Compound; Space group; Functional; V/N [A^3/atom]; lab value
Cs4Ca4Br7Cl5; Pm; DFT (PBE); 35.8; -
trigonal CsK2Sc(PO4)2; P-3m1, No. 164; r2SCAN meta-GGA; 14.8; volume 14.72 Å³/atom (293 K, diffraction)
tetragonal Ca(BF4)F; I-4m2, No. 119; HSE06 hybrid DFT; 14.8; -
orthorhombic LiCa2AlSn2; Pmc21, No. 26; DFT (PBE); 25.1; -
TiRh3; Pm-3m; r2SCAN meta-GGA; 13.9; volume 13.96 Å³/atom (diffraction)
monoclinic TcP2O7; P21, No. 4; r2SCAN meta-GGA; 13.2; -
tetragonal VReRuP; I-4, No. 82; r2SCAN meta-GGA; 13.1; -
rhombohedral CrVF6; R-3, No. 148; r2SCAN+U; 12.0; -